Task: estimate the GGA-PBE result for orthorhombic TiNiSi.
Answer: cell volume per atom 13 Å³ per atom
In the lab, it shows a volume of 13.19 Å³/atom (diffraction).

Q: What does GGA-PBEsol give for a two-dimensional structure of Ta$_{4}$TiS$_{10}$?
A: The calculated bandgap energy is 0.0 eV.

Task: estimate the PET-OMat-S (machine-learned potential) result for InGaNSb (P3m1) ((0001)-plane biaxial strain: +0.5%).
Answer: strain energy per atom 0.476 meV per atom and direction-averaged in-plane stress σ$_{ip}$ (positive for tension) 0.646 GPa

Q: What does PET-MAD-S 1.6 (machine-learned potential) give for In$_{2}$AlSb$_{2}$As (P3m1)?
A: The lowest zone-centre optic mode frequency (negative when imaginary) is 32.57 cm-1.

Q: What does MACE-MPA-0 (machine-learned potential) give for ReNiP (F-43m)?
A: The lowest zone-centre optic mode frequency (negative when imaginary) is 43.71 cm-1.

Q: What does GGA-PBE give for CuBiOTe (P4/nmm) ((001)-plane biaxial strain: +1%)?
A: The strain energy per atom is 1.281 meV per atom and the direction-averaged in-plane stress σ$_{ip}$ (positive for tension) is 1.122 GPa.

Task: estimate the PBE+D3(BJ) result for CdZnSSe (P3m1).
Answer: lowest zone-centre optic mode frequency (negative when imaginary) 41.18 cm-1

Q: What does GGA-PBEsol give for Ti4Nb4Si5Ge3 (Pm) (+0.75% uniaxial strain along [100])?
A: The density of electronic states g(E) within roughly 0.4 eV on either side of the Fermi level is 0.551 states/eV per atom, the strain energy per atom is 0.184 meV per atom and the uniaxial normal stress (compression negative) is 0.573 GPa.

Q: What does r²SCAN give for TlSe (P6$_{3}$/mmc) (starting from the NiAs-type structure) (remark: doubtful)?
A: The avg. Fermi velocity v$_{F}$ is 7.303 10⁵ m/s.

Q: What does rSCAN give for Bi2WO6 (Cmce) (remark: doubtful)?
A: The conduction-band effective mass is 0.36 m_0.

Task: estimate the LDA result for MoHfTe$_{4}$ (P-6m2) (remark: doubtful: it includes the strain energy of another functional's geometry).
Answer: formation enthalpy -0.4 eV/atom

Q: What does PBE+D3(BJ) give for CdZnAsCl (P3m1)?
A: The cell volume per atom is 26 Å³ per atom.

Q: What does PBE+U give for CaScMn2O6 (Pmn21)?
A: The cell volume per atom is 11 Å³ per atom.

Task: estimate the LDA result for Pb$_{2}$Sn$_{8}$Se$_{5}$Te$_{5}$ (Cm) (remark: doubtful: it includes the strain energy of another functional's geometry).
Answer: formation enthalpy -0.3 eV/atom

Q: What does revPBE give for Ca2ZrSnO6 (P4/mmm) (remark: without LO-TO splitting)?
A: The highest-frequency Γ mode without LO–TO splitting is 780 cm-1.

Q: What does r²SCAN give for RuFeNiAl (F-43m)?
A: The net magnetization is 1.1 μB/atom.